Experiment gives Si3N4 (amorphous) at ambient pressure a band gap of 5.0 eV (approximate value). Calculations on trisilicon tetranitride [P6_3/m, hexagonal] (P = 15 GPa, initial space group P63/m) with DFT (r2SCAN) yield a computed band gap Eg of 5.17 eV.
Calculations on Hg2SSe [P-4m2] (+1% biaxial strain in the (001) plane, other dimensions held) with DFT (PBE) yield a computed band gap Eg of 0.00 eV.
Calculations on ordered Mg0.5Zn0.5S [Cm, monoclinic] (+2.4% biaxial strain parallel to (001), zero out-of-plane strain) with HSE06@PBE yield a computed band gap Eg of 3.62 eV.
With PBEsol0, we obtain for InAl2As3 [P3m1, trigonal] (biaxially strained by -2% in the (0001) plane) a computed band gap Eg of 2.20 eV.
Calculations on Pb2ZrSnO6 [P4/mmm, tetragonal] (external pressure of 8 GPa) with DFT (r2SCAN) yield a computed band gap Eg of 2.98 eV.
With WC, we obtain for Ba2LaCu2InO7 [Pmm2, orthorhombic] a computed band gap Eg of 0.00 eV.
With hybrid DFT (HSE06), we obtain for ordered ZnSe0.5S0.5 [P3m1, trigonal] (+2% uniaxial deformation along [11-20], cell otherwise fixed) a computed band gap Eg of 2.61 eV.
With vdW-DF-cx, we obtain for ZrMn4Al8 [I4/mmm] (at 2 GPa) a computed band gap Eg of 0.00 eV.
Experiment gives ZrO2 (Fm-3m) a band gap of 5.8 eV (cubic fluorite, indirect). Calculations on cubic zirconium(IV) oxide with hybrid DFT (HSE06) yield a computed band gap Eg of 5.07 eV.
In the lab, unstrained BN (phase not stated) shows a band gap of 5.9 eV (298 K). Calculations on boron nitride [Fmm2, orthorhombic] (uniaxially strained by -1% along [010]) with DFT (PBE) yield a computed band gap Eg of 3.40 eV.
Calculations on ordered Cd0.5Hg0.5I2 [P-4m2, tetragonal] with r²SCANh yield a computed band gap Eg of 2.44 eV.
With DFT (PBEsol), we obtain for ordered Mg0.5Hg0.5Te [R-3m, rhombohedral] a computed band gap Eg of 0.00 eV.
Calculations on ordered CdS0.75Se0.25 [P-43m, cubic] (uniaxially strained by -1% along [110]) with HSE06@PBE yield a computed band gap Eg of 1.66 eV.
When SnO2 (P42/mnm) is measured, the band gap is 3.7 eV (n-type). With HSEsol, we obtain for tetragonal rutile tin(IV) oxide (biaxially strained by +2% in the (001) plane) a computed band gap Eg of 2.09 eV.
Calculations on Ag2CuSn [Pmn21] (-1% biaxial strain in the (001) plane) with DFT (r2SCAN) yield a computed band gap Eg of 0.00 eV.
Measurements on SnSSe (alloy, P-3m1) find a band gap of 1.59 eV (nanostructure, diffuse reflectance). Calculations on SnSSe [P-3m1] (on the lattice of WSSe) with DFT (r2SCAN) yield a computed band gap Eg of 0.00 eV.